Calculated properties

We ran PET-OMAD-S (machine-learned potential) on Hg2Sn5Se3Te4 in Imm2 (remark: without LO-TO splitting) and found that its highest optical phonon frequency at Γ is 133 1/cm. When TiNbSe4 in Cmmm is calculated with GFN1-xTB (tight binding) (remark: without LO-TO splitting), the highest optical phonon frequency at Γ is 273 1/cm. We ran HSE06 on Au2Ga in Fm-3m and found that its volume is 19.0 Å³ per atom. When Au2Ga (Cmc21) is measured, the volume is 16.81 Å³/atom (diffraction). When Rh2W in I4/mmm is calculated with AM05, the density of electronic states g(E) within roughly 0.2 eV on either side of the Fermi level is 0.704 states/eV per atom and the average electron speed at the Fermi level is 5.692 10⁵ m/s. When AuBa2O2Br in R-3m is calculated with BEEF-vdW (remark: doubtful), the hole conductivity effective mass (directional harmonic mean) is 4.926 m_0. When InCuPd4 in C2/m is calculated with BEEF-vdW, the volume is 16.0 Å³ per atom. When Mg2AgAlTe4 in I-42m (-1.5% biaxial strain in the (100) plane) is calculated with vdW-DF-cx, the electron band mass is 0.15 m_0. We ran r2SCAN-L on Cu2Pt3Mo in P4/mmm (-1% biaxial strain in the (001) plane) and found that its volume is 14.2 Å³ per atom.